Calculated properties

## H2HgSiO4 (Pmc21, #26)
MACE-MPA-0 (machine-learned potential) results
remark: without LO-TO splitting
top optical phonon: 3156 cm⁻¹

## TiHfCN (Cm, #8)
PET-MAD-S 1.6 (machine-learned potential) results
volume: 11.0 Å³ per atom

## BiTe (P-3m1), -1.6% biaxial strain in the (0001) plane
GFN1-xTB (tight binding) results
volume: 30.6 Å³ per atom
expt.: unstrained BiTe (P-3m1): volume 33.89 Å³/atom (diffraction)

## SrAl4 (I4/mmm)
r2SCAN meta-GGA results
density of states within about 0.2 eV of the Fermi level: 0.231 states/eV per atom

## MnAg3 (Cmmm, #65)
DFT (PBEsol) results
remark: not the ground state
energy of formation: 0.22 eV per atom

## ordered InTe0.5S0.5 (Ima2, #46)
WC results
energy of formation: -0.35 eV per atom

## copper zinc tin sulfide (I-42m, #121)
DFT (PBE) results
lattice constant a: 5.464 Å
lattice constant c: 10.96 Å
density: 4.461 g/cm³
mean distance to the nearest neighbour: 2.343 Å
expt.: a = 5.427, c = 10.848 Å (kesterite, powder, X-ray diffraction), density 4.567 g/cm³ (kesterite, powder, X-ray density, X-ray diffraction)

## Ta3SnS6 (P63/mcm, #193)
r2SCAN+rVV10 results
remark: doubtful: it includes the strain energy of another functional's geometry
energy of formation: -1.18 eV per atom

## In2PAs (P3m1)
GW (G0W0 from PBE) results
calculated smallest direct gap: 0.607 eV

## Mn2HgTe3 (I-4m2), spins ferromagnetic
DFT (PBE) results
calculated band gap: 0.00 eV

## ordered Zn0.25Cd0.75Se (I-42m, #121), -2.4% uniaxial strain along [110]
PBE+D3(BJ) results
mean transverse strain: 1.084 %

## Ge3SSeTe (Imm2, #44)
revPBE results
volume: 25.5 Å³ per atom